Calculated properties

* chalcopyrite zinc germanium arsenide: HSE06 hybrid DFT cell volume per atom 22.7 A^3/atom; vs lab value: volume = 22.40 Å³/atom (diffraction)
* Hf3IrRu2 [P4/mmm]: HSE06 hybrid DFT calculated E_gap 0.00 eV
* NiAs-type IrSn: RPA@r²SCAN formation energy from the elements -0.29 eV atom⁻¹
* CdN4NiSn2 [I-4], 1 + 1 superlattice: vdW-DF2 total magnetic moment per atom 0.25 μ_B/atom
* TiNi2Si2 [I4/mmm]: HSE06 hybrid DFT (remark: doubtful: it includes the strain energy of another functional's geometry) formation energy from the elements -0.66 eV atom⁻¹
* ordered Mo0.5W0.5Al5 [P312], 1 + 1 superlattice: mBEEF cell volume per atom 15.0 A^3/atom
* Mg3ZnS2Te2 [Pmm2]: r²SCAN+D4 (remark: doubtful) directional harmonic mean hole mass ⟨1/mh*⟩⁻¹ 0.636 m0
* Cu2InSn [P-6m2], 1 + 1 superlattice: optPBE-vdW (remark: doubtful: it includes the strain energy of another functional's geometry) formation energy from the elements 0.03 eV atom⁻¹
* Au2Cu4Pd [P-4m2]: r2SCAN meta-GGA cell volume per atom 14.8 A^3/atom
* OSTe2U2 [P21/m], 2 + 2 superlattice: r2SCAN meta-GGA (remark: doubtful: the cell isn't fully relaxed) largest local magnetic moment (spin contribution) 2.168 Bohr magnetons
* Bi2Po2S, two-dimensional structure, two layers, parallel, Po over S: r²SCAN+D4 electron affinity 4.35 eV
* FeIrRh6 [P-6m2], 1 + 1 superlattice: TM calculated E_gap 0.00 eV
* Co2FeRuSc8 [P422], 1 + 1 superlattice: HSE06 hybrid DFT formation energy from the elements -0.08 eV atom⁻¹
* AlInTaZr [P4mm]: HSE06 hybrid DFT calculated E_gap 0.00 eV
* ordered NbSe0.5S0.5 [Pmm2], 4 + 4 superlattice: r2SCAN meta-GGA ρ_calc 7.371 g/cm^3, nearest-neighbor distance averaged over all atoms 2.569 angstrom, cell length a 3.363 angstrom, lattice constant b 3.393 angstrom, unit-cell parameter c 23.45 angstrom, average distance d_avg from S to the 6 nearest atoms 2.547 angstrom
* ordered ZrTe0.5Se0.5 [P21/c], 2 + 2 superlattice: LAK density of states N(E) averaged over approximately EF ± 0.4 eV 0.397 states/eV per atom